PET-OMat-S (machine-learned potential) gives ordered Sn<sub>0.1875</sub>Si<sub>0.3125</sub>Ge<sub>0.5</sub> (space group Cm) (Cm ordered phase, 50% dissimilar pairs) a volume of 24.6 Å³/atom. DFT-r2SCAN predicts that TaIrO<sub>4</sub> (space group P2<sub>1</sub>/c) (external pressure of 5 GPa) has a volume of 10.1 Å³/atom. DFT-r2SCAN gives ordered Sn<sub>0.5</sub>Ge<sub>0.5</sub>Te (space group R-3m) a volume of 29.4 Å³/atom. CHGNet 0.3.0 (machine-learned potential) predicts that defect chalcopyrite zinc thiogallate has a volume of 22.0 Å³/atom. BLYP predicts that CoPtNi<sub>2</sub>Si<sub>4</sub> (space group Pm) has a volume of 13.7 Å³/atom. DFT-PBEsol gives wurtzite silicon carbide (biaxial ε<sub>∥</sub> = +0.8%, (10-10) plane) a volume of 10.5 Å³/atom. Experiment gives unstrained SiC (P63mc) a volume of 10.34 Å³/atom (diffraction). DFT-PBEsol gives Ru2CoIrSi8 (space group R-3m) a volume of 14.5 Å³/atom. PBE+U predicts that MnZnNi<sub>4</sub>O<sub>8</sub> (space group F-43m) has a volume of 10.4 Å³/atom.